Calculated properties

When undoped BiPO4 (phase not stated) is measured, the optical gap is 4.2 eV (Tauc-type extrapolation, hydrothermal powder, UV-Vis diffuse reflectance).
Q: What does r2SCANh+SOC give for O-site Se (site 2 of 2) in orthorhombic BiPO4 (space group Cmcm) (12.5% Se doping)?
A: The theoretical largest gap near E_F is 3.405 eV and the theoretical highest occupied to lowest unoccupied eigenvalue gap is 3.405 eV.

Task: estimate the DFT-r2SCAN result for Zn-site Ag in monoclinic Au2ZnF8 (space group P21/c) (1 of 4 replaced).
Answer: theoretical largest gap near E_F 1.411 eV and theoretical highest occupied to lowest unoccupied eigenvalue gap 0.622 eV

Experimentally, undoped Ti2Gd2O7 (cubic pyrochlore, Fd-3m) has a band gap of 3.5 eV.
Task: estimate the DFT-HSE06 result for Gd-site Y in pyrochlore Ti2Gd2O7 (1 of 8 replaced).
Answer: theoretical largest gap near E_F 4.468 eV, theoretical highest occupied to lowest unoccupied eigenvalue gap 4.468 eV, cell spin magnetic moment 49 μ_B and maximum spin magnetic moment on a single atom 6.911 μ_B

Experiment gives undoped GaBiTeO6 (P312) a band gap of 3.49 eV (298 K, UV-vis diffuse reflectance).
Task: estimate the DFT-HSE06 result for Ga-site Ge in trigonal GaBiTeO6 (space group P312) (1 of 6 replaced).
Answer: theoretical largest gap near E_F 3.316 eV and theoretical highest occupied to lowest unoccupied eigenvalue gap 0.000 eV

Task: estimate the DFT-HSE06 result for In4PAs3 (space group Pm).
Answer: theoretical largest gap near E_F 0.616 eV and theoretical highest occupied to lowest unoccupied eigenvalue gap 0.616 eV

Task: estimate the DFT-HSE06 result for Zn-site Al in monoclinic Nb2TiZnO8 (space group P2) (1 of 4 replaced).
Answer: theoretical largest gap near E_F 3.721 eV, theoretical highest occupied to lowest unoccupied eigenvalue gap 0.000 eV, cell spin magnetic moment 1 μ_B and maximum spin magnetic moment on a single atom 0.200 μ_B

Q: What does DFT (LDA) give for hexagonal Bi2Ge3O9 (space group P63/m)?
A: The theoretical largest gap near E_F is 3.002 eV and the theoretical highest occupied to lowest unoccupied eigenvalue gap is 3.002 eV.

Task: estimate the DFT-HSE06 result for a neutral Rb vacancy defect in trigonal RhNaRb2Br6 (space group P-3m1) (calculated in a cell of 30 atoms) (remark: doubtful: the k-mesh, or the interpolation on it, may be too coarse).
Answer: theoretical largest gap near E_F 1.537 eV and theoretical highest occupied to lowest unoccupied eigenvalue gap 0.255 eV

Task: estimate the DFT-HSE06 result for O-site P (3-fold site) in monoclinic RbH3O2 (space group Cc) (1 of 12 replaced).
Answer: theoretical largest gap near E_F 2.329 eV, theoretical highest occupied to lowest unoccupied eigenvalue gap 1.651 eV, cell spin magnetic moment 1 μ_B and maximum spin magnetic moment on a single atom 0.364 μ_B

Q: What does DFT-HSE06 give for a neutral Cu-on-Sn antisite defect in orthorhombic SnCuAsS4 (space group Imma) (calculated in a cell of 28 atoms)?
A: The theoretical largest gap near E_F is 0.238 eV, the theoretical highest occupied to lowest unoccupied eigenvalue gap is 0.000 eV, the cell spin magnetic moment is 3 μ_B and the maximum spin magnetic moment on a single atom is 0.515 μ_B.

Task: estimate the DFT-r2SCAN result for orthorhombic TiHf2N2O3 (space group Amm2).
Answer: theoretical largest gap near E_F 2.322 eV and theoretical highest occupied to lowest unoccupied eigenvalue gap 2.322 eV

Task: estimate the AM05 result for S-site Se (next to 3 Cd and 3 Pb) in trigonal CdPb2S3 (space group P-3m1) (1 of 27 replaced).
Answer: theoretical largest gap near E_F 0.726 eV and theoretical highest occupied to lowest unoccupied eigenvalue gap 0.726 eV

Q: What does DFT-PBEsol give for Br-site I (1-fold site) in tetragonal NbOBr3 (space group P-421m) (1 of 24 replaced)?
A: The theoretical largest gap near E_F is 1.696 eV and the theoretical highest occupied to lowest unoccupied eigenvalue gap is 1.696 eV.

Q: What does HISS give for W-site Mg in scheelite-type WBaO4 (25% Mg doping) (remark: doubtful: this method may have relaxed the cell to another structure than the given one)?
A: The theoretical largest gap near E_F is 4.179 eV, the theoretical highest occupied to lowest unoccupied eigenvalue gap is 4.179 eV and the maximum spin magnetic moment on a single atom is 0.839 μ_B.

In the lab, SnO2 (Pbcn) shows a band gap of 3.74 eV (film, optical transmission).
Q: What does DFT-HSE06 give for columbite-type SnO2?
A: The theoretical largest gap near E_F is 3.135 eV and the theoretical highest occupied to lowest unoccupied eigenvalue gap is 3.135 eV.

In experiments on Mo0.5W0.5Se2 (monolayer, P63/mmc), the optical gap is 1.65 eV (monolayer, 12 K, photoluminescence).
Task: estimate the HSEsol result for a neutral Se vacancy (site 1 of 4) in WMoSe4 (space group R3m) (24-atom cell).
Answer: theoretical largest gap near E_F 1.019 eV and theoretical highest occupied to lowest unoccupied eigenvalue gap 1.019 eV

Task: estimate the mBEEF result for a neutral Zn vacancy (site 6 of 7) in HgZn7S6Se2 (space group P3m1) (48-atom cell) (remark: doubtful: the moment doesn't fit the electron count, so bands are partly filled on this k-mesh).
Answer: theoretical largest gap near E_F 1.781 eV and theoretical highest occupied to lowest unoccupied eigenvalue gap 0.000 eV

Task: estimate the DFT-HSE06 result for trigonal Al4In2As3Sb3 (space group P3m1).
Answer: theoretical largest gap near E_F 0.384 eV and theoretical highest occupied to lowest unoccupied eigenvalue gap 0.384 eV

Task: estimate the RS-DDH result for a neutral S-on-Se antisite defect (site 5 of 5) in trigonal Zn4Be2SSe5 (space group P3m1) (calculated in a cell of 48 atoms).
Answer: theoretical largest gap near E_F 2.992 eV and theoretical highest occupied to lowest unoccupied eigenvalue gap 2.992 eV

Task: estimate the DFT-r2SCAN result for O-site N (next to 1 Mn and 2 Ti) in monoclinic MnTiO4 (space group P21/c) (1 of 24 replaced).
Answer: theoretical largest gap near E_F 1.032 eV and theoretical highest occupied to lowest unoccupied eigenvalue gap 1.032 eV

Task: estimate the r2SCAN+rVV10 result for tetragonal Cs2GeI4 (space group I4/mmm).
Answer: theoretical largest gap near E_F 1.134 eV and theoretical highest occupied to lowest unoccupied eigenvalue gap 1.134 eV

Q: What does DFT-HSE06 give for Al-site Ge in monoclinic AlK3O3 (space group C2/m) (1 of 4 replaced)?
A: The theoretical largest gap near E_F is 2.701 eV, the theoretical highest occupied to lowest unoccupied eigenvalue gap is 0.998 eV, the cell spin magnetic moment is 1 μ_B and the maximum spin magnetic moment on a single atom is 0.120 μ_B.

Task: estimate the r2SCAN+D3(BJ) result for monoclinic Zn5Cd3S2Te6 (space group Cm).
Answer: theoretical largest gap near E_F 0.820 eV and theoretical highest occupied to lowest unoccupied eigenvalue gap 0.820 eV

Q: What does HISS give for a 2D form of CdI2?
A: The theoretical largest gap near E_F is 3.831 eV and the theoretical highest occupied to lowest unoccupied eigenvalue gap is 3.831 eV.

Q: What does DFT-HSE06 give for Sb substituting for S (site 2 of 7) in Pb4Sn3S7 (space group Cm) (1 in 21)?
A: The theoretical largest gap near E_F is 0.454 eV and the theoretical highest occupied to lowest unoccupied eigenvalue gap is 0.000 eV.

Q: What does DFT-PBEsol give for a neutral Se vacancy (site 1 of 4) in Cd3HgSe4 (space group Pm) (32-atom cell)?
A: The theoretical largest gap near E_F is 0.898 eV and the theoretical highest occupied to lowest unoccupied eigenvalue gap is 0.898 eV.

Q: What does HISS give for a neutral Se-on-Sn antisite defect in trigonal Sn2HfSe6 (space group P-3m1) (calculated in a cell of 36 atoms)?
A: The theoretical largest gap near E_F is 1.423 eV and the theoretical highest occupied to lowest unoccupied eigenvalue gap is 1.423 eV.

Q: What does DFT-HSE06 give for Zn-site In in monoclinic ZnSrCl4 (space group C2/c) (1 of 4 replaced)?
A: The theoretical largest gap near E_F is 2.924 eV, the theoretical highest occupied to lowest unoccupied eigenvalue gap is 1.176 eV, the cell spin magnetic moment is 1 μ_B and the maximum spin magnetic moment on a single atom is 0.427 μ_B.

Task: estimate the DFT-HSE06 result for Al2PSb (space group I-42d).
Answer: theoretical largest gap near E_F 1.802 eV and theoretical highest occupied to lowest unoccupied eigenvalue gap 1.802 eV

Q: What does DFT-HSE06 give for O-site F in trigonal CdGeTeO6 (space group P312) (1 of 18 replaced)?
A: The theoretical largest gap near E_F is 2.535 eV and the theoretical highest occupied to lowest unoccupied eigenvalue gap is 0.000 eV.

Task: estimate the B3LYP+SOC result for monoclinic Zn3Hg2Se5 (space group Cm).
Answer: theoretical largest gap near E_F 1.246 eV and theoretical highest occupied to lowest unoccupied eigenvalue gap 1.246 eV

Q: What does DFT-HSE06 give for O-site N (next to 1 Pd) in orthorhombic PdSr2O4 (space group Pbam) (1 of 16 replaced)?
A: The theoretical largest gap near E_F is 1.521 eV, the theoretical highest occupied to lowest unoccupied eigenvalue gap is 1.521 eV, the cell spin magnetic moment is 1 μ_B and the maximum spin magnetic moment on a single atom is 0.598 μ_B.